DFT results

ordered SnS1.5Te0.5 [C2] was studied in DFT-r2SCAN, where its lattice constant a equals 11.60 Å, its lattice constant b equals 6.010 Å, its lattice constant c equals 6.325 Å, its density equals 3.958 g/cm³, its mean distance to the nearest neighbour equals 2.473 Å and its β of the conventional cell equals 118.6 °.
Within rev-vdW-DF2, an ultrathin sheet of WTe2 is found to have a lattice constant a of 3.546 Å, a mean distance to the nearest neighbour of 2.741 Å and a height between the outermost atoms of 3.644 Å.
1T-NiTe2 was studied in DFT-PBEsol, where its lattice constant a equals 3.828 Å, its lattice constant c equals 5.143 Å, its density equals 7.988 g/cm³, its mean distance to the nearest neighbour equals 2.563 Å and its mean distance from Ni to its 6 nearest neighbours equals 2.563 Å. As measured, it has a = 3.869, c = 5.308 Å (melonite, cadmium iodide type) and a density of 7.575 g/cm³ (melonite, X-ray density).
Within rVV10, an ultrathin sheet of NbS2 (bilayer, parallel stacking, S over Nb) is found to have a lattice constant a of 3.412 Å, a mean distance to the nearest neighbour of 2.504 Å, a height between the outermost atoms of 9.183 Å and a spacing of the two layers' centres of 6.087 Å.
Within PBE+D3(BJ), ordered MoS0.5Se1.25Te0.25 [P3m1] is found to have a lattice constant a of 3.267 Å, a lattice constant c of 25.32 Å, a density of 6.884 g/cm³, a mean distance to the nearest neighbour of 2.503 Å and a mean distance from Mo to its 6 nearest neighbours of 2.519 Å.
Within DFT-r2SCAN, cubic BaTiO3 [Pm-3m] is found to have a lattice constant a of 3.994 Å, a density of 6.078 g/cm³, a mean distance to the nearest neighbour of 2.162 Å and a mean distance from Ti to its 6 nearest neighbours of 1.997 Å. Experimentally, it has a = 4.035 Å (298 K, diffraction) and a density of 6.02 g/cm³ (cubic).
Within PBE+D3(BJ), an ultrathin sheet of ordered In0.5Ga0.5Se0.5Te0.5 (double layer, 180° relative rotation, Te facing a hollow of the other layer) is found to have a lattice constant a of 4.062 Å, a mean distance to the nearest neighbour of 2.649 Å, a height between the outermost atoms of 13.42 Å and a spacing of the two layers' centres of 8.231 Å.
HgZnSeTe [Pmm2] was studied in DFT-PBE, where its lattice constant a equals 4.355 Å, its lattice constant b equals 4.409 Å, its lattice constant c equals 6.243 Å, its density equals 6.545 g/cm³, its mean distance to the nearest neighbour equals 2.621 Å and its mean distance from Zn to its 4 nearest neighbours equals 2.606 Å.
A sheet of Sb2Te3 (two layers, turned 180°, Te over Sb) was studied in PBE+D3(BJ), where its lattice constant a equals 4.243 Å, its mean distance to the nearest neighbour equals 3.027 Å, its height between the outermost atoms equals 17.58 Å and its spacing of the two layers' centres equals 10.18 Å.
An ultrathin sheet of ZnAl2S4 (bilayer, parallel stacking, S over Al) was studied in PBE+D3(BJ), where its lattice constant a equals 3.633 Å, its mean distance to the nearest neighbour equals 2.281 Å, its height between the outermost atoms equals 20.68 Å and its spacing of the two layers' centres equals 11.69 Å.
Within DFT-PBEsol, CoNi2Cu3 [P3m1] is found to have a lattice constant a of 2.475 Å, a lattice constant c of 12.23 Å, a density of 9.392 g/cm³, a mean distance to the nearest neighbour of 2.456 Å and a mean distance from Ni to its 12 nearest neighbours of 2.474 Å.
Within DFT-r2SCAN, AgCuSn [I4/mmm] is found to have a lattice constant a of 4.184 Å, a lattice constant c of 12.63 Å, a density of 8.715 g/cm³, a mean distance to the nearest neighbour of 2.712 Å and a mean distance from Ag to its 9 nearest neighbours of 2.827 Å.